Simulation summary

- Ta2Nb5Pd (space group I4/mmm), neutral Ta-on-Pd antisite, 32-atom cell: r2SCAN+SOC DOS within ~0.4 eV of E<sub>F</sub> 1.041 states/eV per atom
- Sc3GaAl4N8 (space group Cm), Sr substituting for Sc (site 1 of 3), 1 in 6: MACE-MPA-0+D3(BJ) (machine-learned potential) substitution energy E<sub>sub</sub> 4.10 eV
- TaSn<sub>2</sub>S<sub>4</sub>Se<sub>2</sub> (space group C2/m), neutral point defect V<sub>S</sub> (next to 1 Sn and 2 Ta), calculated in a cell of 27 atoms: r2SCAN+D3(BJ) DOS within ~0.4 eV of E<sub>F</sub> 0.232 states/eV per atom
- Zn<sub>2</sub>CuGaS<sub>4</sub> (space group I-42m): TASK CBM effective mass 0.25 mₑ
- Ta<sub>2</sub>PdS<sub>6</sub> (space group C2/m): HSE06+D3(BJ) (remark: doubtful: the average over energy may be far from the value at the Fermi level itself, and can even change the other way) DOS within ~0.4 eV of E<sub>F</sub> 0.052 states/eV per atom
- Pd8ZnIn2 (space group C2/m), (110) surface, 11.7 Å film: r2SCAN meta-GGA calculated energy band gap 0.00 eV
- MgV<sub>2</sub>O<sub>2</sub>F<sub>8</sub>, nanosheet: SOGGA calculated widest band gap in the vicinity of the Fermi level 3.423 eV, calculated ε(lowest unoccupied) − ε(highest occupied) 3.423 eV
- MgPbSn2Te4 (space group P2/m), Bi substituting for Pb, 1 in 4: N12 (remark: doubtful) total spin magnetic moment of the cell 0.064 μB, highest spin moment of any atom 0.014 μB
- LiMnF4 (space group P21/c): HSE06 hybrid DFT highest spin moment of any atom 3.453 μB
- Pt3Cu2Al10 (space group I4/mmm): N12 DOS within ~0.4 eV of E<sub>F</sub> 0.349 states/eV per atom
- TaPd<sub>2</sub> (space group I4/mmm): r2SCAN+SOC calculated energy band gap 0.00 eV
- Ti6IrGe2 (space group P-62m), neutral Ge vacancy, 27-atom cell, from the pure elements: HSE06 hybrid DFT (remark: doubtful: it includes the strain energy of another functional's geometry) formation energy E<sub>f</sub> 4.03 eV
- TiSi2-type titanium digermanide: r2SCAN meta-GGA density 6.756 g/cm3, mean distance to the closest neighbouring atom 2.619 Å, unit-cell edge length a 5.036 Å, lattice constant b 8.622 Å, c 8.745 Å, average distance from Ge to its 10 nearest neighbors 2.785 Å [lab value: density 6.69 g/cm³ (TiSi2 type, X-ray), a = 8.618, b = 5.037, c = 8.796 Å (powder XRD, on the paper's own axes)]
- FePd<sub>2</sub>Au (space group P4/mmm), (110) surface, 3.9 Å slab: rMS-RPBEl work function φ 4.82 eV
- Cs<sub>2</sub>NaAlF<sub>6</sub> (space group Fm-3m), point defect S<sub>F</sub>, substitution level 1/24: r2SCAN meta-GGA calculated widest band gap in the vicinity of the Fermi level 4.862 eV, calculated ε(lowest unoccupied) − ε(highest occupied) 0.000 eV
- CdSn<sub>2</sub>S<sub>3</sub> (space group Imm2), neutral point defect V<sub>S</sub> (4-fold site), calculated in a cell of 30 atoms: r2SCAN+rVV10 average nearest-neighbor outward relaxation at the defect site -0.353 Å, largest atomic shift in the host crystal 0.713 Å